First-principles data

Q: What does r2SCAN+U give for CuNi3O4 (I4/mmm, tetragonal)?
A: The volume per atom is 9 Å³ per atom.

Q: What does r2SCAN+U give for Cu2CdWO6 (Pbca)?
A: The volume per atom is 13 Å³ per atom.

Q: What does r2SCAN+rVV10 give for GeTe (P213)?
A: The volume per atom is 27 Å³ per atom.
As measured, GeTe (Fm-3m) has a volume of 26.81 Å³/atom (diffraction).

Task: estimate the r2SCAN+rVV10 result for KCuTe (P63/mmc, hexagonal).
Answer: volume per atom 28 Å³ per atom
As measured, it has a volume of 28.57 Å³/atom (diffraction).

Q: What does r2SCAN+rVV10 give for YWB4 (Cmmm, orthorhombic)?
A: The volume per atom is 11 Å³ per atom.

Q: What does r²SCAN give for CsRbZrTe3 (P21/c, monoclinic)?
A: The volume per atom is 41 Å³ per atom.

Q: What does r2SCAN+rVV10 give for WZ indium(III) arsenide?
A: The volume per atom is 28 Å³ per atom.
In experiments on InAs (F-43m), the volume is 27.79 Å³/atom (diffraction).

Q: What does r²SCAN give for Pd2Be17 (P-6m2, hexagonal)?
A: The volume per atom is 9 Å³ per atom.

Q: What does r2SCAN+rVV10 give for Ca2Sn3O8 (R-3m)?
A: The volume per atom is 14 Å³ per atom.

Task: estimate the r²SCAN result for TiWN3 (Imm2, orthorhombic).
Answer: volume per atom 11 Å³ per atom

Task: estimate the HSE06 result for ZrTiRu2Rh2Al2 (I-42d, tetragonal).
Answer: volume per atom 14 Å³ per atom

Task: estimate the r2SCAN+rVV10 result for MgAl3NOF12 (P1).
Answer: volume per atom 11 Å³ per atom